InGa3BP5 (R3m, No. 160), -1.5% biaxial strain in the (11-20) plane by DFT-r2SCAN → volume per atom 19.2 A^3/atom
As2Sb2Se3Te3 (Imm2, No. 44) by PET-OMat-S (machine-learned potential) → volume per atom 27.9 A^3/atom
ordered Ge0.125Si0.875 (R-3m, No. 166), +2.4% biaxial strain in the (0001) plane by DFT (LDA) → volume per atom 22.4 A^3/atom
ZrIrCuAl (P-43m, No. 215) by DFT (LDA) → volume per atom 15.1 A^3/atom
tin monotelluride (P63/mmc, No. 194) by PET-MAD-S 1.6 (machine-learned potential) → volume per atom 33.1 A^3/atom; vs experiment: SnTe (Fm-3m): volume 31.11 Å³/atom (diffraction)
Sn3In2Se6 (P-31m) by MACE-MPA-0 (machine-learned potential) → volume per atom 28.5 A^3/atom
HfVSb (I4/mmm, No. 139), -0.5% biaxial strain in the (110) plane by DFT-HSE06 → volume per atom 18.8 A^3/atom
Al2NP (R3m, No. 160), at 4 GPa by DFT-r2SCAN → volume per atom 14.5 A^3/atom
In2Al4N3As3 (Cm, No. 8) by DFT-PBEsol → volume per atom 17.4 A^3/atom
SnSi2 (P6422, No. 181) by DFT-PBEsol → volume per atom 20.3 A^3/atom
Co3Pt4Cu5 (P3m1, No. 156) by EAM (force field) → volume per atom 12.7 A^3/atom
CuGaOSe (P3m1, No. 156) by DFT-r2SCAN → volume per atom 17.0 A^3/atom
VCo3 (Pm-3m), +2% biaxial strain in the (111) plane by DFT-PBEsol → volume per atom 10.8 A^3/atom; vs experiment: unstrained VCo3 (P6/mmm): volume 11.21 Å³/atom (diffraction)
Lu2NbVO8 (I-4m2) by MACE-MPA-0 (machine-learned potential) → volume per atom 13.8 A^3/atom
ZrTiSe2H2Br2 (R3m, No. 160), -0.75% biaxial strain in the (0001) plane by rev-vdW-DF2 → volume per atom 17.7 A^3/atom
ScPd2Sb (Fm-3m, No. 225) by DFT-r2SCAN → volume per atom 17.7 A^3/atom
Sr9Cd4Bi9 (Pbam) by DFT-r2SCAN → volume per atom 35.2 A^3/atom
Ti3VN4 (Cmmm, No. 65), -2.25% biaxial strain in the (001) plane by DFT-PBEsol → volume per atom 8.8 A^3/atom
V3Co2 (C2/c, No. 15) by DFT-HSE06 → volume per atom 11.8 A^3/atom
Mg6Si2NF (Fm-3m) by PET-MAD-S 1.6 (machine-learned potential) → volume per atom 15.3 A^3/atom
MnPd2Li (Fm-3m, No. 225) by DFT (LDA) → volume per atom 13.1 A^3/atom
Lu2NiGa (P4/mmm) by DFT-PBEsol → volume per atom 18.9 A^3/atom
NaLiSc2S4 (P3m1, No. 156) by PET-OMat-S (machine-learned potential) → volume per atom 19.5 A^3/atom
CeGa (Cmcm, No. 63) by PET-OMat-S (machine-learned potential) → volume per atom 25.6 A^3/atom